AsN [C2/m] by r2SCAN+D3(BJ) -> V/N 22.9 A^3/atom
AlSn3C3N [Pm] by r2SCAN -> m_e* 0.16 m_e
Ca2 Hg1 O6 Zn3 [P3m1] by r2SCAN -> ΔE_f -1.76 eV atom⁻¹
In1 O2 S1 Ti4 [P-6m2] by r2SCAN (remark: doubtful: the average over energy may be far from the value at the Fermi level itself, and can even change the other way) -> DOS within ~0.2 eV of E_F 0.650 states/eV per atom
Fr2Cs3NaH6 [Cm] by PBEsol -> lowest Γ-point phonon frequency excluding acoustic modes (imaginary reported as negative) -105.3 cm⁻¹, one-third of the trace of the high-frequency dielectric tensor 3.621, n_∞ (orientational average) 1.903
Bi3 Mg4 Sb1 Sr2 [Amm2] by PET-OMAD-S (machine-learned potential) -> arithmetic mean of the Voigt and Reuss shear moduli 8.84 GPa, E_Hill 24.41 GPa, highest zone-center phonon frequency of the computed cell 281.7 cm⁻¹, energy of mixing ΔE_mix (reference states: SrMg2Bi2 and SrMg2Sb2, both in space group I4/mmm) 1.601 meV/atom, Poisson's ratio (Voigt–Reuss–Hill average) 0.381, longitudinal sound speed in the polycrystalline material 2.840 km/s
Ti1 Zn2 [P-62m] by PBEsol+DMFT -> theoretical VBM–CBM gap 0.00 eV
Rb2LiBi [Cmcm], +2% biaxial strain in the (001) plane by HSE06 -> maximum distance from Bi to its first-shell neighbors 2.767 Å, strain perpendicular to the (001) plane -1.427 %
C1 Ge13 [I-4m2] by PBEsol -> DOS within ~0.4 eV of E_F 0.107 states/eV per atom
Sr2CaWO6 [C2/m] by PBEsol -> m_e* 0.94 m_e
Cr1 Lu2 O6 [I-42m] by PET-MAD-S 1.6 (machine-learned potential) -> lowest Γ-point phonon frequency excluding acoustic modes (imaginary reported as negative) 73.31 cm⁻¹
Cl6 Cs2 Zr1 [P-3m1] by PET-OMAD-S (machine-learned potential) -> arithmetic mean of the Voigt and Reuss shear moduli 6.87 GPa, E_Hill 17.55 GPa, elastic constant C11 28.86 GPa, elastic constant C12 9.90 GPa, elastic constant C13 5.74 GPa, elastic constant C33 20.56 GPa
O6 Sr1 W2 [C2/m] by HSE06 -> V/N 14.0 A^3/atom
Ge1 O2 [I4_1/amd] by HSE06+BSE -> n(589 nm) with excitonic effects 1.936; vs measured: Ge1 O2 (amorphous): refractive index = 1.616 (at 589 nm)
Ca1 Si2 Y1 [Amm2] by r2SCAN -> V/N 22.5 A^3/atom
Cr3 N1 [P6_322], -4.5% (0001) biaxial strain, out-of-plane dimension fixed by HSE06 -> lowest Γ-point phonon frequency excluding acoustic modes (imaginary reported as negative) 148.8 cm⁻¹
Al4 Ga2 N5 P1 [P3m1] by BEEF-vdW -> ΔE_f -0.82 eV atom⁻¹
Co1 W1 [Pmma], +1.5% (001) biaxial strain, out-of-plane dimension fixed by HSE06 (remark: without LO-TO splitting) -> highest Γ-point phonon frequency 251 cm⁻¹
I6 Na2 Pb1 Sr1 [R3] by PBEsol (remark: without LO-TO splitting) -> highest Γ-point phonon frequency 141 cm⁻¹
Ge4 Mg1 O9 [C2] by r2SCAN+rVV10 -> m_e* 0.33 m_e
Ba1 F6 W1 [P312] by r2SCAN -> lowest Γ-point phonon frequency excluding acoustic modes (imaginary reported as negative) -29.45 cm⁻¹
Ga4PAs2Sb [I-4] by r2SCAN -> lowest Γ-point phonon frequency excluding acoustic modes (imaginary reported as negative) 78.93 cm⁻¹, average κ_L at room temperature 25.23 W m-1 K-1, 300 K lattice thermal conductivity (LTC) transverse to the c axis 26.03 W m-1 K-1, lattice thermal conductivity κ_L along c at room temperature 23.62 W m-1 K-1, average lattice thermal conductivity of the isotopically pure crystal at room temperature 25.76 W m-1 K-1
Al1 In1 Pd4 Sc6 [I4/mmm] by PET-OMat-S (machine-learned potential) -> bulk elastic modulus 92 GPa
zinc blende BeS, at p = 1.5 GPa by PBEsol (remark: without LO-TO splitting) -> highest Γ-point phonon frequency 589 cm⁻¹
Cu4 Fe1 Rh1 [Amm2] by PBEsol -> ΔE_f 0.10 eV atom⁻¹
ordered Zr0.5Ti0.5Te2 [P2/m], (100)-plane biaxial strain: +2.4% by LDA -> V/N 27.9 A^3/atom
InAlP2 [P3m1] by HSE06 -> theoretical min. direct gap 2.460 eV; vs measured: In0.5Al0.5P (zincblende random alloy, F-43m): smallest direct gap = 2.6 eV (film, low-temperature optical absorption)
Al3 Ga2 In1 P6 [P-4m2], at p = 1.5 GPa by r2SCAN (remark: without LO-TO splitting) -> highest Γ-point phonon frequency 476 cm⁻¹
Rb2Mg3GeP4 [C222] by PBEsol+D3(BJ) -> V/N 23.4 A^3/atom
polar orthorhombic HfO2 [Pca2_1], +0.5% strain applied along the [100] axis by HSE06+BSE -> E_b (lowest direct exciton) 0.561 eV, n(589 nm) with excitonic effects 2.246; vs measured: unstrained HfO2 (phase not stated): refractive index = 1.95 (infrared)
Hg6S3Se2Te [R3m] by r2SCAN -> V/N 28.7 A^3/atom
Cu2 Ga2 S1 Te3 [C2], (001)-plane biaxial strain: -1% by r2SCAN (remark: without LO-TO splitting) -> highest Γ-point phonon frequency 309 cm⁻¹